First-principles data

- lithium formate monohydrate (LiCH3O3): r²SCAN+D3(BJ) formation energy per atom -1.31 eV atom⁻¹
- hafnium silicate in P2: PBEsol volume per atom 16.5 Å^3/atom; vs measured: HfSiO4 (I41/amd): volume = 10.73 Å³/atom (diffraction)
- Al3Ga3N5P in Cm: WC (remark: doubtful: it includes the strain energy of another functional's geometry) formation energy per atom -0.74 eV atom⁻¹
- BaMoS3 in P63/mmc, biaxially strained by +1.6% in the (11-20) plane: SevenNet-l3i5 (machine-learned potential) volume per atom 23.3 Å^3/atom
- BaHfO6SrTi in Cm, uniaxially strained by -1% along [001]: r2SCAN volume per atom 13.2 Å^3/atom
- SiGe5N8 in Pm, -0.75% biaxial strain in the (010) plane: r2SCAN lattice parameter a 7.909 Å, lattice parameter b 3.062 Å, unit-cell parameter c 7.924 Å, density ρ 5.024 g/cc, average distance from each atom to its closest neighbor 1.799 Å, shortest center-to-vertex distance in the Si coordination polyhedron 1.725 Å
- In2SSe, nanosheet, in-plane ε_xx = ε_yy = +1.2%: HSE06@PBE calculated minimum direct energy gap 2.406 eV
- Al2Ga4N3P3 in Cm, biaxially strained by -1.5% in the (100) plane: MACE-MPA-0 (machine-learned potential) volume per atom 15.4 Å^3/atom
- Zn3SSeTe in P3m1: PBE calculated minimum direct energy gap 0.316 eV
- CrZn3Tl2Se4 in P-4m2, on the lattice of CrCo3Tl2Se4: LDA calculated band-gap energy 0.00 eV
- Co2FeNi in P4/mmm: MACE-MPA-0 (machine-learned potential) bulk modulus B_0 175 GPa
- Ga2NP in P-4m2, P-4m2 configuration: LDA volume per atom 15.2 Å^3/atom
- Ba3TiMn2O9 in Cmm2: r2SCAN maximum local spin moment 2.900 μB
- fluorite-type nickel disilicide, external pressure of 12 GPa: PBEsol D(E) averaged from about 0.2 eV below to about 0.2 eV above E_F 0.289 states/eV per atom, Fermi velocity averaged over the Fermi surface 6.154 10⁵ m/s
- C6Ta5Ti in Cmmm, uniaxially strained by -0.75% along [100]: PBEsol lattice parameter a 4.389 Å, unit-cell parameter c 4.429 Å, density ρ 13.21 g/cc, average distance from each atom to its closest neighbor 2.188 Å, mean strain normal to the load axis 0.124 %
- O6Si2Sn in C2/c: HSE06@PBE calculated band-gap energy 5.16 eV
- Mg2O3Zn in P-3m1: r2SCAN calculated band-gap energy 3.89 eV
- Ge2Th3 in P4/mbm, biaxially strained by -0.75% in the (001) plane: r²SCAN+SOC D(E) averaged from about 0.2 eV below to about 0.2 eV above E_F 0.809 states/eV per atom
- InN3ScY in C2/m, C2/m atomic arrangement with 57% mixed pairs: PBEsol volume per atom 12.7 Å^3/atom
- Pt2SSe3, nanosheet: PBEsol (remark: doubtful) hole conductivity effective mass (directional harmonic mean) 0.963 m_e
- Y2AlGaO6 in R3: LDA calculated band-gap energy 4.85 eV
- Ge5Si3 in Pm: MS2 formation energy per atom 0.03 eV atom⁻¹
- Cl8HfZr in P-1, biaxially strained by -2.4% in the (100) plane: PBE+D3(BJ) (remark: doubtful) hole conductivity effective mass (directional harmonic mean) 1.653 m_e
- N3Sc2Y in C2/m, biaxially strained by +1.5% in the (001) plane: PBE (remark: without LO-TO splitting) highest Γ-point phonon frequency 583 cm^-1
- AlHf in P4/mmm: r2SCAN D(E) averaged from about 0.4 eV below to about 0.4 eV above E_F 0.640 states/eV per atom
- WZ indium arsenide: GFN1-xTB (tight binding) G_VRH 14.65 GPa, Young's modulus (Voigt–Reuss–Hill average) 40.26 GPa, C11 73.63 GPa, C12 44.37 GPa, C13 37.96 GPa, C33 90.76 GPa; vs measured: InAs (F-43m): shear modulus = 29.5 GPa (isotropic average of measured elastic constants), Young's modulus = 76 GPa (polycrystal)
- SnSi3O8 in P2/m: PW91 hole conductivity effective mass (directional harmonic mean) 1.380 m_e
- BaBi4CaMg4 in P2/m: rSCAN volume per atom 32.3 Å^3/atom
- AuCuI2 in P3m1: PET-OMat-S (machine-learned potential) frequency of the lowest Γ-point optical mode (negative values denote imaginary frequencies) 21.84 cm^-1
- GaO6Sc3 in R3, biaxially strained by -2% in the (0001) plane: r²SCAN+rVV10 conduction-band effective mass 1.74 m_e
- Hf3Si8Zr in Amm2: SevenNet-l3i5 (machine-learned potential) frequency of the lowest Γ-point optical mode (negative values denote imaginary frequencies) 94.01 cm^-1
- Pb2HfZrO6 in I4mm, +2% biaxial strain in the (110) plane: PBEsol conduction-band effective mass 0.33 m_e